Simulation summary

* ordered Ta0.4Nb0.6N (P-6m2, #187), (0001) in-plane biaxial strain of -0.75%: PBE energy relative to the unstrained cell 2.911 meV/atom, mean in-plane stress, positive in tension -5.780 GPa
* ordered Cd0.5Hg0.5Br2, freestanding sheet, +3.2% in-plane uniaxial strain perpendicular to the shortest lattice vector: PBE (remark: doubtful) hole mass (harmonic mean over directions) 1.018 m_e
* BaMgBiCl (P4/nmm): MACE-MPA-0 (machine-learned potential) volume 37.1 Å³/atom
* Ta3Ge5 (Pmmm, #47): PET-OMat-S (machine-learned potential) lowest optical phonon at the zone centre (negative if imaginary) 36.13 cm⁻¹
* HfGeO4 (hafnium germanate) (Cmmm, #65), shear strain of +5.4% between the [001] and [100] directions: PBE energy relative to the unstrained cell 15.38 meV/atom, shear stress 7.963 GPa
* CdHg5Te6 (P31m, #157): MACE-MPA-0 (machine-learned potential) elastic constant C44 11.11 GPa, Poisson's ratio (Hill average) 0.332, longitudinal speed of sound in a polycrystal 2.713 km/s, transverse speed of sound in a polycrystal 1.359 km/s, elastic Debye temperature 136.2 K
* ordered Sn0.75Si0.25O2 (Cmmm, #65), at a pressure of 20 GPa: rigid-ion Morse (force field) volume 10.2 Å³/atom
* 3C-barium ruthenium trioxide, at a pressure of 4 GPa: r2SCAN (remark: doubtful; without LO-TO splitting) highest zone-center phonon frequency 505 cm-1; vs experimental value: BaRuO3 (9-layer polytype, R-3m) at ambient pressure: highest zone-centre phonon = 625 cm⁻¹ (single crystal, 300 K, Raman scattering)
* SrCeO3 (strontium cerium oxide) (P3m1, #156), (0001) in-plane biaxial strain of -2%: MACE-MPA-0 (machine-learned potential) volume 15.4 Å³/atom
* SnGeO2 (P4/nmm), +1.6% biaxial strain in the (001) plane, other dimensions held: rev-vdW-DF2 calculated smallest direct gap 1.888 eV
* ordered Mg0.2Zn0.8Te (R3m, #160): PBEsol calculated smallest direct gap 1.267 eV
* WMoIrPt (Pmm2, #25), -2% axial strain in the [001] direction: SCAN (remark: doubtful) energy relative to the unstrained cell 10.56 meV/atom